Y3Li4Ge4 (Immm) was studied in MACE-MPA-0 (machine-learned potential), where its cell volume per atom equals 19.2 A^3/atom.
Within HSE, Cu3PSe4 (I-42m) is found to have a cell volume per atom of 20.8 A^3/atom. As measured, Cu3PSe4 (Pmn21) has a volume of 20.45 Å³/atom (diffraction).
Within GGA-PBEsol, Mg2ZnO3 (I4/mmm) (-1% equibiaxial strain in (100)) is found to have a cell volume per atom of 9.3 A^3/atom.
Hf2W2C3 (C2/m) was studied in MACE-MPA-0 (machine-learned potential), where its cell volume per atom equals 12.9 A^3/atom.
Within GGA-PBEsol, IrSn4 (Ccce) (-1% uniaxial strain parallel to [001]) is found to have a cell volume per atom of 22.6 A^3/atom. Experiment gives unstrained IrSn4 (I41/acd) a volume of 22.66 Å³/atom (diffraction).
GaAlPAs (P3m1) was studied in GFN1-xTB (tight binding), where its cell volume per atom equals 22.3 A^3/atom.
Within HSE, W (P63/mmc) is found to have a cell volume per atom of 16.2 A^3/atom. Measurements on W (Im-3m) find a volume of 15.85 Å³/atom (298 K, diffraction).
Hf3MoC3N (Amm2) was studied in BEEF-vdW, where its cell volume per atom equals 11.8 A^3/atom.
Nb3Mo3PbGe (R3) was studied in GGA-PBEsol, where its cell volume per atom equals 16.7 A^3/atom.
Within GGA-PBEsol, La3Pt3Bi4 (I-43d) (+2% equibiaxial strain in (001)) is found to have a cell volume per atom of 26.3 A^3/atom.
Within HSE, In4Al3P5As2 (R3m) (P = 6 GPa) is found to have a cell volume per atom of 22.4 A^3/atom.
Within r²SCAN, alpha-PbO2-type GeO2 (Pbcn) (-3% biaxial strain in the (010) plane) is found to have a cell volume per atom of 8.9 A^3/atom. Experimentally, unstrained GeO2 (P42/mnm) has a volume of 9.26 Å³/atom (diffraction).
TaCo5 (C2/m) was studied in SOGGA, where its cell volume per atom equals 11.2 A^3/atom.
ordered Cs0.75Rb0.25F (Im-3m) was studied in PET-MAD-S 1.6 (machine-learned potential), where its cell volume per atom equals 23.1 A^3/atom.
Within Stillinger-Weber (force field), wurtzite CdS (+1% uniaxial strain parallel to [1-100]) is found to have a cell volume per atom of 25.0 A^3/atom. When unstrained CdS (P63mc) is measured, the volume is 25.12 Å³/atom (diffraction).
CsAlS2 (C2/c) was studied in AM05, where its cell volume per atom equals 31.8 A^3/atom.
Sr3Cu2Zn2As4 (P-3m1) (-1.2% equibiaxial strain in (0001)) was studied in r²SCAN, where its cell volume per atom equals 22.0 A^3/atom.
Within BEEF-vdW, MgSn2CdTe4 (P2/m) is found to have a cell volume per atom of 31.4 A^3/atom.
CoPt (R-3m) (P = 9 GPa) was studied in r²SCAN-L, where its cell volume per atom equals 13.1 A^3/atom. Experimentally, CoPt (P4/mmm) at ambient pressure has a volume of 13.34 Å³/atom (diffraction).
Within GGA-PBEsol, MnVCo3Ni3 (Amm2) is found to have a cell volume per atom of 10.6 A^3/atom.
Within PET-OMat-S (machine-learned potential), BaIn (I4/mmm) is found to have a cell volume per atom of 38.4 A^3/atom.
Within r²SCAN+D3(BJ), Ga3Se2S (P3m1) (-0.75% equibiaxial strain in (0001)) is found to have a cell volume per atom of 23.2 A^3/atom.
C6H8N2S2 (P21/c) (at 4.5 GPa) was studied in r²SCAN+D3(BJ), where its cell volume per atom equals 8.6 A^3/atom.
Mn2PtPdNi4 (Pmm2) was studied in r²SCAN, where its cell volume per atom equals 12.5 A^3/atom.